Calculated properties

According to HSE06, wolframite-type InVO4 in P2/c has a calculated minimum direct band gap of 3.046 eV.
According to DD-RSH-CAM, cubic PdTiBa2O6 in Fm-3m, cubic has a calculated minimum direct band gap of 2.524 eV.
At the HSE06 level, tetragonal HfAg2LiNaS4 in P-42m, tetragonal ((001) biaxial strain, ε = -2%) shows a calculated minimum direct band gap of 3.624 eV.
At the HSE03 level, orthorhombic RuSe2 in Pnnm, orthorhombic shows a calculated minimum direct band gap of 1.954 eV.
At the TASK level, monoclinic Sn2Pb4S3Se3 in C2/m, monoclinic shows a calculated minimum direct band gap of 0.851 eV.
At the evGW0@PBEsol level, tetragonal Al2CdTe4 in P-42m, tetragonal (lattice parameters set to ZnAl2Te4 values) shows a calculated minimum direct band gap of 2.345 eV.
According to HLE16, tetragonal AlB2N2P in I-4m2, tetragonal (uniaxial strain ε = +1.5% along [110]) has a calculated minimum direct band gap of 1.822 eV.
At the r2SCAN level, monoclinic GaIn2ScN4 in C2/m, monoclinic shows a calculated minimum direct band gap of 1.705 eV.
According to HSE06, rhombohedral InSbGeTe4 in R3m, rhombohedral (+2% biaxial strain in (0001), no Poisson relaxation) has a calculated minimum direct band gap of 0.972 eV.
According to B3LYP, rhombohedral GeSi7 in R3m, rhombohedral has a calculated minimum direct band gap of 2.513 eV.
According to SCAN+rVV10, monoclinic Ge2STe3 in Cm, monoclinic (lattice parameters set to Si2STe3 values) (remark: doubtful: the gap is so narrow that the bands may be crossed or inverted) has a calculated minimum direct band gap of 0.121 eV.
According to evGW@r2SCAN, monoclinic HgSb2Se2Cl2 in C2/m, monoclinic ((001) biaxial strain, ε = +0.8%) has a calculated minimum direct band gap of 1.989 eV.
At the HSE06 level, rocksaline MoMgN2 (uniaxial strain ε = -1% along [0001]) shows a calculated minimum direct band gap of 2.350 eV.
In the lab, unstrained AlP (F-43m) shows a smallest direct gap of 3.56 eV (300 K). At the HSE06 level, tetragonal AlP in P42/mnm, tetragonal (uniaxial strain ε = +1.5% along [001]) shows a calculated minimum direct band gap of 2.353 eV.
At the HISS level, tetragonal Zr2SiGeO8 in I-4m2, tetragonal shows a calculated minimum direct band gap of 7.832 eV.
According to GW (G0W0 from PBE), half-Heusler LiMgSb in F-43m has a calculated minimum direct band gap of 2.634 eV.
At the TASK level, monoclinic Ga2Ag2S3Te in C2, monoclinic ((001) biaxial strain, ε = +1.5%) shows a calculated minimum direct band gap of 1.930 eV.
According to HSEsol+SOC, monoclinic Al4BAs3Sb2 in Cm, monoclinic (lattice parameters set to Ga4BAs3Sb2 values) has a calculated minimum direct band gap of 1.260 eV.
At the TPSSh level, Al2ZnO4 spinel in Fd-3m, cubic shows a calculated minimum direct band gap of 5.200 eV.
At the GW (G0W0 from r2SCAN) level, rhombohedral K3SbTe3 in R3m, rhombohedral shows a calculated minimum direct band gap of 1.969 eV.
According to r2SCANh+SOC, LaTaO4 in I41/a (+1.2% biaxial strain in the (001) plane) has a calculated minimum direct band gap of 6.220 eV, a strain energy per atom of 3.232 meV atom⁻¹ and a direction-averaged in-plane stress σ_ip (positive for tension) of 3.005 GPa.
According to r2SCAN+rVV10, orthorhombic TiHf3O8 in Immm, orthorhombic has a calculated minimum direct band gap of 2.987 eV.
At the evGW0@r2SCAN level, monoclinic TiS2 in C2/m, monoclinic (lattice parameters set to ZrS2 values) shows a calculated minimum direct band gap of 1.455 eV.
As measured, In0.5Ga0.5N (alloy, wurtzite, P63mc) has a band gap of 1.75 eV (film, 295 K, optical absorption). According to rSCAN, trigonal GaInN2 in P3m1, trigonal (uniaxial strain ε = -2% along [0001]) has a calculated minimum direct band gap of 0.798 eV.